Simulation summary

r²SCAN run on tetragonal BeHg4Se5 (space group I-4, #82) finished: formation energy per atom = -0.4 eV per atom
r²SCAN run on cubic TaIr (space group Pm-3m, #221) finished: mean atomic volume = 16 Å³/atom; vs experimental value: TaIr (Pmma): volume 15.47 Å³/atom (diffraction)
AM05 run on monoclinic Lu6Se5 (space group C2/m, #12) finished: mean density of states in a window of roughly ±0.4 eV centred on EF = 0.514 states/eV per atom
r²SCAN+rVV10 run on hexagonal Ru2B3 (space group P6_3/mmc, #194) finished: mean atomic volume = 9 Å³/atom; vs experimental value: volume 9.36 Å³/atom (diffraction)